DFT results

Within DFT (LDA), cubic BaSnO3 [Pm-3m] (at 2 GPa) is found to have a Poisson's ratio (Hill average) of 0.232, a longitudinal speed of sound in a polycrystal of 6.572 km/s, a transverse speed of sound in a polycrystal of 3.881 km/s and an elastic Debye temperature of 534.7 K. In experiments on BaSnO3 (Pm-3m), the longitudinal speed of sound is 6.37 km/s (at 95% of full density, at room temperature, by ultrasonic pulse-echo, on a polycrystal). In experiments on BaSnO3 (Pm-3m) at ambient pressure, the Poisson's ratio is 0.221 (polycrystal, 95% dense, ultrasonic pulse-echo). In experiments on BaSnO3 (cubic, Pm-3m) at ambient pressure, the transverse speed of sound is 3814 m/s (ceramic, about 95% dense, ultrasonic pulse-echo) and the Debye temperature is 497 K (single crystal, calorimetric). KH [Fm-3m] was studied in PBEsol+D3(BJ), where its Poisson's ratio (Hill average) equals 0.205, its longitudinal speed of sound in a polycrystal equals 4.533 km/s, its transverse speed of sound in a polycrystal equals 2.762 km/s and its elastic Debye temperature equals 332.5 K. Sn<sub>3</sub>SeTe<sub>2</sub> [P-3m1, #164] (using the Ge<sub>3</sub>SeTe<sub>2</sub> cell parameters) was studied in rev-vdW-DF2, where its Poisson's ratio (Hill average) equals 0.338. Within DFT (LDA), HfMnIrGe [F-43m, #216] is found to have a Poisson's ratio (Hill average) of 0.350, a longitudinal speed of sound in a polycrystal of 4.844 km/s, a transverse speed of sound in a polycrystal of 2.329 km/s and an elastic Debye temperature of 322.7 K. Within DFT (PBEsol), KLi<sub>3</sub>Ta<sub>4</sub>O<sub>12</sub> [Im-3, #204] is found to have a Poisson's ratio (Hill average) of 0.178, a longitudinal speed of sound in a polycrystal of 6.308 km/s, a transverse speed of sound in a polycrystal of 3.947 km/s and an elastic Debye temperature of 581.7 K. C<sub>18</sub>H<sub>19</sub>Cl<sub>2</sub>FeN<sub>6</sub>O<sub>3</sub>S<sub>2</sub> [Cc, #9] was studied in rVV10, where its Poisson's ratio (Hill average) equals 0.338. Li<sub>2</sub>MgSn [F-43m, #216] was studied in DFT (r2SCAN), where its Poisson's ratio (Hill average) equals 0.191, its longitudinal speed of sound in a polycrystal equals 4.862 km/s, its transverse speed of sound in a polycrystal equals 3.005 km/s and its elastic Debye temperature equals 366.8 K. Within DFT (r2SCAN), VFeCoAu [Pmmm, #47] (remark: doubtful) is found to have a Poisson's ratio (Hill average) of 0.252, a longitudinal speed of sound in a polycrystal of 4.576 km/s, a transverse speed of sound in a polycrystal of 2.635 km/s and an elastic Debye temperature of 364.9 K.